First-principles data

GW (G₀W₀@r2SCAN) gives byströmite (MgSb2O6) (start: r²SCAN) a computed band gap Eg of 3.95 eV. Experiment gives it an optical gap of 4.3 eV (powder, optical).

HSE06 gives HfSnS3 (space group Pnma) a computed band gap Eg of 1.67 eV.

HSE06 predicts that K3IrCl6 (space group P2_1/c) has a computed band gap Eg of 3.71 eV.

r2SCAN gives beta-TaON (space group P21/c) a computed band gap Eg of 2.34 eV. In experiments on it, the band gap is 2.5 eV.

r2SCAN+rVV10 gives L10 TiGa a computed band gap Eg of 0.00 eV.

r2SCAN gives Ca2Sc3CO4 (space group I4/mmm) (no spin) a computed band gap Eg of 0.00 eV.

r2SCAN predicts that BaAl2Ge2 (space group I4/mmm) has a computed band gap Eg of 0.00 eV.

HSE06 predicts that KSiHS (space group Pnma) has a computed band gap Eg of 2.12 eV.

rev-vdW-DF2 predicts that chalcopyrite-type ZnSiP2 has a computed band gap Eg of 1.31 eV. In experiments on it, the band gap is 2.07 eV (chalcopyrite, 298 K, pseudodirect, possibly indirect).

r2SCAN gives Li3AgCl4 (space group Cmmm) a computed band gap Eg of 3.70 eV.

HSE06 predicts that LiSbO3 (space group R-3) has a computed band gap Eg of 4.90 eV.

r2SCAN+rVV10 predicts that LaZrTaO6 (space group P312) has a computed band gap Eg of 4.75 eV.